Simulation summary

Task: estimate the DFT-PBE result for K2Sn2Si2O7 [P-3m1, #164].
Answer: mass per unit volume 3.748 g/cm^3, mean distance to the closest neighbouring atom 1.921 angstrom, a-axis lattice constant 5.635 angstrom, c 7.795 angstrom and average distance from the Sn site to its 3 nearest neighbors 2.114 angstrom

Task: estimate the DFT-r2SCAN result for the Ti-Ga compound TiGa3 [Pm-3m, #221].
Answer: mass per unit volume 6.923 g/cm^3, mean distance to the closest neighbouring atom 2.793 angstrom, a-axis lattice constant 3.951 angstrom and average distance from the Ti site to its 12 nearest neighbors 2.793 angstrom

Q: What does rev-vdW-DF2 give for ZrMoPtSe6 (zirconium molybdenum platinum selenide) [R3, #146]?
A: The mass per unit volume is 6.964 g/cm^3, the mean distance to the closest neighbouring atom is 2.577 angstrom, the a-axis lattice constant is 6.230 angstrom, the c is 18.22 angstrom and the average distance from the Mo site to its 6 nearest neighbors is 2.580 angstrom.

Q: What does DFT-PBEsol give for RuTeSe [Pmn2_1, #31]?
A: The mass per unit volume is 8.420 g/cm^3, the mean distance to the closest neighbouring atom is 2.500 angstrom, the a-axis lattice constant is 3.893 angstrom, the lattice constant b is 6.163 angstrom, the c is 5.057 angstrom and the average distance from the Ru site to its 6 nearest neighbors is 2.542 angstrom.

Task: estimate the DFT-PBE result for fcc cobalt.
Answer: mass per unit volume 9.020 g/cm^3, mean distance to the closest neighbouring atom 2.485 angstrom, a-axis lattice constant 3.514 angstrom and shortest Co–X distance (X any atom) 2.485 angstrom
As measured, it has a density of 8.8 g/cm³ (fcc, 298 K) and a = 3.552 Å (fcc, 298 K, metastable phase).

Task: estimate the DFT-PBE result for PtNi6 [R-3m] (spins alternating (11-20) planes).
Answer: mass per unit volume 11.03 g/cm^3 and mean distance to the closest neighbouring atom 2.481 angstrom

Task: estimate the DFT-PBEsol result for Fe3AlH (iron aluminum hydride) [Pm-3m, #221] (uniaxially strained by -0.8% along [110]).
Answer: mass per unit volume 6.775 g/cm^3, mean distance to the closest neighbouring atom 1.962 angstrom, d_min(Al–first shell) 2.550 angstrom, d_max from Al to its first coordination shell 2.573 angstrom and avg. transverse strain εT 0.301 %

Q: What does DFT-PBEsol give for Pd3In [Pm-3m]?
A: The mass per unit volume is 11.52 g/cm^3, the mean distance to the closest neighbouring atom is 2.807 angstrom, the a-axis lattice constant is 3.970 angstrom and the shortest Pd–X distance (X any atom) is 2.807 angstrom.

Task: estimate the DFT-r2SCAN result for TlGa3AlP5 [R3m].
Answer: mass per unit volume 4.578 g/cm^3, mean distance to the closest neighbouring atom 2.378 angstrom, a-axis lattice constant 3.931 angstrom, c 48.41 angstrom and average distance from the Tl site to its 4 nearest neighbors 2.530 angstrom

Task: estimate the DFT-PBE result for the Ga-Pb compound GaPb [R-3m, #166].
Answer: mass per unit volume 8.668 g/cm^3, mean distance to the closest neighbouring atom 3.263 angstrom, a-axis lattice constant 3.439 angstrom, c 15.53 angstrom and average distance from the Ga site to its 12 nearest neighbors 3.351 angstrom

Q: What does DFT-PBEsol give for YGa3N4 (yttrium gallium nitride) [Pm-3m, #221]?
A: The mass per unit volume is 6.640 g/cm^3, the mean distance to the closest neighbouring atom is 2.229 angstrom, the a-axis lattice constant is 4.457 angstrom and the average distance from the Ga site to its 6 nearest neighbors is 2.229 angstrom.

Q: What does DFT-PBE give for the Sc-Re compound ScRe2 [P6_3/mmc, #194]?
A: The mass per unit volume is 13.34 g/cm^3, the mean distance to the closest neighbouring atom is 2.745 angstrom, the a-axis lattice constant is 5.288 angstrom, the c is 8.584 angstrom and the average distance from the Sc site to its 16 nearest neighbors is 3.124 angstrom.
Experimentally, it has a = 5.271, c = 8.592 Å (diffraction).